| compound | symmetry | case | functional | remark | result | experiment |
|---|---|---|---|---|---|---|
| Sr<sub>2</sub>RhO<sub>2</sub>S<sub>2</sub> | No. 44 | +1% equibiaxial strain in (001) | MACE-MPA-0 (machine-learned potential) | doubtful: it relaxed to a cell whose proportions differ from the given one's by over 8% | average volume per atom 19.6 A^3/atom | - |
| WS2 | P63/mmc | +2% uniaxial strain along [11-20] | GW (G0W0@PBE) | - | computed bandgap energy 1.33 eV | WS2 (layered van der Waals crystal, P63/mmc): band gap 1.4 eV (300 K, ionic liquid-gated ambipolar transistor transfer curves) |
| zinc-blende indium phosphide | - | (001) in-plane biaxial strain of +2%, no out-of-plane cell relaxation | Vashishta (force field) | - | elastic strain energy 9.459 meV atom⁻¹; ⟨σ<sub>∥</sub>⟩ (tension positive) 2.851 GPa | - |
| L12 AuCu3 | Pm-3m | on the lattice of PdCu3 | EAM (force field) | without LO-TO splitting | highest optical phonon frequency at Γ 242 cm-1 | - |
| Na2CaZnF6 | P4/mmm | - | GGA-PBEsol | - | formation energy -2.84 eV/atom | - |
| HfSnSe<sub>4</sub> | No. 82 | - | GGA-PBE | - | average volume per atom 34.6 A^3/atom | - |
| magnesium peroxide | No. 166 | +3.6% shear, axes [1-100] and [0001] | PET-OMAD-S (machine-learned potential) | - | elastic strain energy 2.444 meV atom⁻¹; shear stress τ 2.113 GPa | - |
| HfTi<sub>2</sub>VO<sub>8</sub> | No. 65 | -0.8% equibiaxial strain in (010) | DFT-LDA | doubtful: the average over energy may be far from the value at the Fermi level itself, and can even change the other way | electronic density of states near the Fermi level (within about 0.4 eV) 0.291 states/eV per atom; spin polarization near the Fermi level 73.43 % | - |
| Co<sub>4</sub>B<sub>3</sub> | No. 15 | - | GGA-PBEsol | - | electronic density of states near the Fermi level (within about 0.4 eV) 0.919 states/eV per atom; spin polarization near the Fermi level -19.42 %; largest atomic spin magnetic moment 0.249 μ_B | - |
| Cd6Sb3As | R-3m | - | r²SCAN | - | average volume per atom 29.7 A^3/atom | - |
| tin dioxide | No. 141 | keeping the TiO<sub>2</sub> lattice | GGA-PBE | - | conduction-band effective mass 0.31 m0 | unstrained SnO2 (P42/mnm): electron mass 0.3 m_e (density-of-states) |
| WCoNi<sub>2</sub>Si<sub>8</sub> | No. 99 | - | GGA-PBE | - | average volume per atom 13.8 A^3/atom | - |
| Ta<sub>3</sub>Si<sub>5</sub> | No. 47 | - | PET-OMAD-S (machine-learned potential) | - | average volume per atom 15.1 A^3/atom | - |
| ZnZr2 | I4/mmm | on the lattice of AuZr2 | DFT-LDA | - | ⟨d<sub>NN</sub>⟩ 2.906 Å; ⟨d⟩ from the Zn site to its 12 NNs 3.019 Å | - |
| aluminum antimonide | No. 59 | -1.6% equibiaxial strain in (100) | GGA-PBE | without LO-TO splitting | highest optical phonon frequency at Γ 222 cm-1 | unstrained AlSb (F-43m): highest zone-centre phonon 319 cm⁻¹ (infrared reststrahlen reflectivity) |
| NaFeBO<sub>3</sub> | No. 15 | - | PBE+U | - | lattice parameter a 5.060 Å; cell parameter along the b axis 9.019 Å; c lattice constant 5.760 Å; interaxial angle β in the conventional cell 97.70 deg | - |
| Y<sub>2</sub>AuAgSb<sub>4</sub> | No. 115 | - | PET-OMat-S (machine-learned potential) | - | G<sub>H</sub> 30.50 GPa; Hill Young's modulus E<sub>H</sub> 79.51 GPa; elastic stiffness constant C<sub>11</sub> 107.7 GPa; elastic stiffness constant C<sub>12</sub> 56.02 GPa; elastic stiffness constant C<sub>13</sub> 47.85 GPa; elastic stiffness constant C<sub>33</sub> 91.38 GPa | - |
| HfVO4 | Pc | -3% biaxial strain in the (001) plane | SCAN | - | net magnetic moment μ 0.17 μB/atom | - |
| cubic zinc selenide | - | -2% axial strain in the [111] direction | Stillinger-Weber (force field) | - | elastic strain energy 2.186 meV atom⁻¹; tension-positive uniaxial stress -1.521 GPa | - |
| LaVZn<sub>2</sub> | No. 123 | - | r²SCAN | not the ground state; doubtful | electronic density of states near the Fermi level (within about 0.2 eV) 0.679 states/eV per atom | - |
| Sc<sub>5</sub>AlN<sub>6</sub> | No. 12 | - | r²SCAN | - | conduction-band effective mass 0.26 m0 | - |
| ScMnSi | No. 189 | NM calculation | GGA-PBEsol | - | lattice parameter a 6.660 Å; c lattice constant 3.370 Å; mass density 4.925 g/cm^3; ⟨d<sub>NN</sub>⟩ 2.504 Å | ScMnSi (Fe2P type, P-62m): a = 6.551, c = 3.861 Å (X-ray diffraction), density 4.44 g/cm³ (X-ray density, X-ray diffraction) |
| CoNi<sub>2</sub>Cu<sub>3</sub>Sn<sub>2</sub> | No. 6 | - | MACE-MPA-0 (machine-learned potential) | - | B<sub>0</sub> 138 GPa | - |
| CdBeSSe | No. 25 | - | PET-MAD-S 1.6 (machine-learned potential) | - | G<sub>H</sub> 30.63 GPa; Hill Young's modulus E<sub>H</sub> 79.90 GPa; VRH Poisson's ratio 0.304; longitudinal wave velocity of the polycrystalline aggregate 4.840 km s⁻¹; S-wave velocity of the polycrystalline material 2.568 km s⁻¹; elastic-constant Debye temperature T<sub>D</sub> 310.8 K | - |